formula & space group & system & method & result & observed \\
\hline
TlSbTe$_{2}$ & R$\bar{3}$m, no. 166 & under an applied pressure of 1.5 GPa & PBEsol & volume 31.2 Å^3/atom & TlSbTe2 (R-3m) at ambient pressure: volume = 32.93 Å³/atom (diffraction) \\
SiSe & F-43m & - & RPA@r²SCAN & E − E(Cmc21) 911.0 meV per atom & - \\
HgF & I4/mmm, no. 139 & - & PET-OMat-S+D3(BJ) (machine-learned potential) & volume 19.1 Å^3/atom & volume = 18.25 Å³/atom (diffraction) \\
In$_{2}$Ni$_{2}$Mg$_{3}$ & R$\bar{3}$m, no. 166 & - & r2SCAN & volume 17.6 Å^3/atom & - \\
In3Al2N4As & Imm2 & - & PET-OMat-S (machine-learned potential) & G$_{VRH}$ 49.82 GPa; Young's modulus (Voigt–Reuss–Hill average) 130.4 GPa; Poisson's ratio (Voigt–Reuss–Hill average) 0.309; estimated Vickers hardness (empirical correlation) 7.522 GPa; polycrystalline longitudinal sound velocity 5.693 km/s; transverse wave speed c$_{T}$ in a polycrystalline solid 2.992 km/s & - \\
Nb3Ru2Mo4 & P-3m1 & - & PBEsol & B$_{0}$ 254 GPa & - \\
Bi$_{5}$SbS$_{4}$Te$_{5}$ & P3m1, no. 156 & - & r²SCAN+D3(BJ) & lattice parameter a 4.211 angstrom; c lattice constant 29.70 angstrom; density 7.037 g/cm³; mean nearest-neighbour distance 2.928 angstrom & - \\
N & C2221 & at 0.5 GPa & rev-vdW-DF2 & photon energy at which the absorption coefficient reaches 10 μm⁻¹ 7.897 eV; reflectance R at λ = 589 nm 3.606 %; index of refraction at 589 nm 1.469; 589 nm extinction coefficient 0.000; index of refraction at 193 nm 1.675; 193 nm extinction coefficient 0.000 & N2 (solid) at ambient pressure: refractive index = 1.22 (4 K) \\